Crystal; Symmetry; expt.; Method; Remark; Result
CaPbTeO6; P42nm; -; r2SCAN+rVV10; -; magnetic moment per atom 0.00 μ_B/atom
MgGe(BO3)2; R-3; -; HSE; -; calculated direct band gap 6.75 eV
FeGe2; I4/mcm; -; GGA-PBE; -; average volume per atom 14.4 Å³/atom
CdCrO4; Cmcm; volume 14.29 Å³/atom (diffraction); r²SCAN; -; average volume per atom 14.3 Å³/atom
MnCoAs; Pnma; -; r²SCAN; -; E_f -0.25 eV/atom
BaB2O3F2; P321; -; r²SCAN; -; "theoretical density 4.71 g/cm³; energy above the lowest-energy combination of other phases 55 meV/atom; cohesion energy 6.24 eV/atom"
Fe2SeI4; C2; -; r²SCAN; -; "maximum atomic magnetic moment μ_max 3.47 μ_B; magnetic polarization J 0.00 T; energy by which FM order is favored over the best competing order -297 meV per magnetic atom"
RuBr2Cl6; P-1; -; optB86b-vdW; -; "maximum atomic magnetic moment μ_max 1.10 μ_B; magnetic polarization J 0.00 T; energy by which FM order is favored over the best competing order -6 meV per magnetic atom"
LiMnH2F6; P-1; -; r2SCAN+rVV10; the magnetic order is undecided; energy by which FM order is favored over the best competing order 0.0 meV per magnetic atom
B2S2O9; C2; -; AFQMC on the volume (with the RPA's size correction and r2SCAN+rVV10's curve); -; volume from auxiliary-field quantum Monte Carlo 10.66 Å³/atom
Ba2SbH; P4/nmm; -; DD-r2SCANH with spin-orbit coupling; -; excess of the smallest direct bandgap over the fundamental bandgap at the DD-r2SCANH level 0.00 eV
Co2Ga2Se2S3; P-3m1; -; r²SCAN; -; "maximum atomic magnetic moment μ_max 2.43 μ_B; magnetic polarization J 0.00 T; energy by which FM order is favored over the best competing order -127 meV per magnetic atom"
VHPO4; Cmc21; -; r2SCAN+U; -; magnetic moment per atom 0.00 μ_B/atom
Zr2V2MoSn; Cmcm; -; GGA-PBE; -; E_f -0.19 eV/atom
IrPS; Pca21; -; a fit to the RPA's screening (on r2SCAN's bands); -; range-separation parameter of the model dielectric function 1.45 Å⁻¹
BaMnTe2; P4/nmm; -; r2SCAN+rVV10; -; E_f -1.27 eV/atom
RbTi2HTe2; P4/mmm; -; r2SCAN+rVV10; -; E_f -0.90 eV/atom
Tl2HfBr6; P4/mnc; -; r2SCAN+rVV10; -; average volume per atom 31.4 Å³/atom
FeGa2Se4; P-42c; -; r2SCAN+rVV10; -; "theoretical density 5.07 g/cm³; cohesion energy 3.70 eV/atom"
InGa3O3N2; P63mc; -; r²SCAN; -; E_f -1.35 eV/atom
K2B2O3S; P1; -; r2SCAN+rVV10; -; average volume per atom 18.0 Å³/atom
CsI3; Pnma; -; r²SCAN; -; magnetic moment per atom 0.00 μ_B/atom
CsRaLuCl6; Pc; -; GGA-PBE; -; E_f -2.35 eV/atom
Mn2Ni2Pt3Au; Pmmm; -; GGA-PBE; -; magnetic moment per atom 1.19 μ_B/atom